{"compound": "tetragonal ScPt₅Pb₂", "space_group": "#139", "method": "r²SCAN", "cell volume per atom [Å³ per atom]": 20.7}
{"compound": "Ba2ScS4", "space_group": "I4/mmm", "method": "TM", "calculated band gap [eV]": 0.00}
{"compound": "rhombohedral SiNH₆F", "space_group": "#160", "system": "at 2 GPa", "method": "GLLB-SC", "calculated lowest direct band-gap energy E_dir [eV]": 9.064}
{"compound": "AlB2-type HfB2", "space_group": "P6/mmm", "system": "+3% uniaxial strain along [0001]", "experiment": "unstrained HfB2 (P6/mmm): volume = 9.90 Å³/atom (diffraction)", "method": "GGA-PBEsol", "cell volume per atom [Å³ per atom]": 9.9}
{"compound": "CuGeSiP3", "space_group": "Cm", "method": "r²SCAN", "cell volume per atom [Å³ per atom]": 18.5}
{"compound": "GeSiO4", "space_group": "C2221", "system": "+1.5% biaxial strain in the (010) plane", "method": "GGA-PBEsol", "remark": "without LO-TO splitting", "highest-frequency Γ mode without LO–TO splitting [1/cm]": 1099}
{"compound": "tetragonal Co₃RuNi₄", "space_group": "#123", "method": "r²SCAN", "density of states within about 0.2 eV of the Fermi energy [states/eV per atom]": 0.861, "DOS spin polarization near EF [%]": -41.96, "max. atomic spin moment ms [Bohr magnetons]": 1.993}
{"compound": "Hf2Cu2AlSiAs2", "space_group": "P-4m2", "method": "HSE", "density of states within about 0.2 eV of the Fermi energy [states/eV per atom]": 0.169}
{"compound": "rhombohedral HfNb₃C₃Si", "space_group": "#160", "method": "HSE", "E_form [eV per atom]": -0.70}
{"compound": "tetragonal YRu₂P₂", "space_group": "#129", "method": "HSE", "density of states within about 0.2 eV of the Fermi energy [states/eV per atom]": 0.372}
{"compound": "tetragonal calcium orthostannate (Ca₂SnO₄)", "space_group": "#139", "system": "at 16 GPa", "experiment": "Ca2SnO4 (orthorhombic Pb2PtO4-type, Pbam): bulk modulus = 125 GPa (300 K, high-pressure synchrotron powder XRD)", "method": "rigid-ion Morse (force field)", "B0 [GPa]": 203}
{"compound": "hexagonal Sc₃SnN₂", "space_group": "#194", "system": "at 6 GPa", "method": "GGA-PBEsol", "cell volume per atom [Å³ per atom]": 14.1}
{"compound": "orthorhombic TiMo₅NiPt", "space_group": "#25", "method": "SevenNet-0 (machine-learned potential)", "cell volume per atom [Å³ per atom]": 15.4}
{"compound": "SmCo3B2", "space_group": "P6/mmm", "system": "-3.6% uniaxial strain along [0001], other dimensions held", "method": "GGA-PBEsol", "density of states within about 0.2 eV of the Fermi energy [states/eV per atom]": 1.870, "DOS spin polarization near EF [%]": 69.66, "max. atomic spin moment ms [Bohr magnetons]": 5.284, "elastic strain energy [meV atom⁻¹]": 11.86, "σ (uniaxial, tension positive) [GPa]": -10.06}
{"compound": "orthorhombic indium(I) selenide (In₂Se)", "space_group": "#58", "system": "at 4 GPa", "method": "HSE", "density of states within about 0.4 eV of the Fermi energy [states/eV per atom]": 0.239}
{"compound": "trigonal sodium hexafluoroiridate(IV) (Na₂IrF₆)", "space_group": "#162", "system": "at 7.5 GPa", "method": "SOGGA", "density of states within about 0.2 eV of the Fermi energy [states/eV per atom]": 0.804, "DOS spin polarization near EF [%]": -97.72, "max. atomic spin moment ms [Bohr magnetons]": 0.689}